Computed values

PET-OMat-S (machine-learned potential) gives tetragonal Ni₄Mn (#139) a C44 of 132.7 GPa, a Poisson's ratio νH in the Hill approximation of 0.181, a longitudinal sound velocity vl (polycrystalline) of 5.192 km s⁻¹, a polycrystalline shear wave velocity of 3.241 km s⁻¹ and a θD^el of 481.0 K. GGA-PBEsol gives a sheet of MoTe2 (+3.6% biaxial strain in its plane) (remark: without LO-TO splitting) a highest phonon wavenumber at q = 0 (without LO–TO splitting) of 289 1/cm. r2SCAN+D3(BJ) predicts that orthorhombic AlPSe₄ (#23) (lattice parameters set to AlPS₄ values) has a computed Eg of 1.25 eV. GGA-PBE gives Na2LaYO4 (C2/m) (-2% uniaxial strain along [100]) an orientationally averaged effective hole mass (harmonic average) of 1.506 mₑ, an energy difference ΔE with respect to the unstrained lattice of 1.811 meV per atom and a longitudinal stress in uniaxial tension (+) or compression (−) of -1.808 GPa. PET-MAD-S 1.6+D3(BJ) (machine-learned potential) predicts that tetragonal aluminum thiophosphate (#112) (+1.6% (001) biaxial strain) has a volume of 24.4 Å³ per atom. Measurements on unstrained AlPS4 (P222) find a volume of 23.99 Å³/atom (diffraction). Stillinger-Weber (force field) predicts that CdZn5S6 (P3m1) (+2% biaxial strain in the (0001) plane) has an energy difference ΔE with respect to the unstrained lattice of 6.667 meV per atom and a direction-averaged in-plane stress σip (positive for tension) of 2.705 GPa. GGA-PBEsol gives HfW (R-3m) a volume of 18.2 Å³ per atom. rev-vdW-DF2 gives orthorhombic AlIn₃B₂N₆ (#38) a ΔHf of -0.02 eV/atom. GGA-PBE predicts that HgZnSn2O6 (R3) has a theoretical density of 7.687 g/cm^3, a ⟨dNN⟩ of 2.098 Å, a lattice parameter along the a axis of 5.523 Å, a unit cell dimension c of 14.70 Å and an average distance from the Hg site to its 6 nearest neighbors of 2.483 Å. PET-OMAD-S (machine-learned potential) predicts that hexagonal VNbN₂ (#174) has a ΔHf of -1.32 eV/atom. r²SCAN predicts that ilmenite magnesium metastannate (at 3 GPa) has a computed Eg of 3.56 eV. In the lab, MgSnO3 (phase not stated) shows an optical gap of 3.38 eV (film, direct allowed, spray-deposited from 1:1 Mg:Sn solution, annealed at 500 C, Tauc plot). GGA-PBE predicts that Sc2Mn2N3Cl3 (P-6m2) has a magnetic moment of 0.69 μB/atom.